Simulation summary

When the barium vanadium oxide Ba3V4O13 in C2/c is calculated with HSEsol (remark: of the electrons alone, at long wavelengths), the real part of the refractive index is 1.79 and the optical birefringence is 0.0456.
We ran rev-vdW-DF2 on tetragonal BaC2 and found that its calculated minimum direct band gap is 2.23 eV.
We ran G₀W₀@HSE06 on RbAuI3 in C2/m (on the r2SCAN+rVV10 structure) and found that its calculated bandgap energy is 1.2 eV. When RbAuI3 (C2/m) is measured, the band gap is 1.11 eV (distorted double perovskite, monoclinic, powder absorption spectroscopy).
We ran rev-vdW-DF2 on B3 Ca4 Gd1 O10 in Cm and found that its orientation-averaged shear modulus G is 41.8 GPa, its isotropic modulus of elasticity E is 111 GPa, its ν (polycrystalline) is 0.321, its elastic stiffness coefficient c11 is 166 GPa, its elastic stiffness coefficient c12 is 66.0 GPa and its elastic stiffness coefficient c13 is 81.8 GPa.
When VCl3 in R-3 is calculated with r²SCAN, the cohesive energy E_coh is 3.78 eV/atom. As measured, it has a cohesive energy of 3.76 eV per atom (heats of formation).
We ran r²SCAN on the sodium tantalum oxide Na2Ta4O11 in R-3c and found that its formation energy from the elements is -3.0 eV/atom.
We ran revPBE+D3 on CeVO4 in I41/amd and found that its compression modulus is 105 GPa. In experiments on CeVO4 (I41/amd), the bulk modulus is 125 GPa (zircon, powder, 300 K, high-pressure synchrotron XRD).
We ran revTPSS on the ytterbium chloride YbCl2 in Pbca and found that its formation energy from the elements is -2.3 eV/atom. In the lab, it shows a formation enthalpy of -800 kJ/mol (298 K).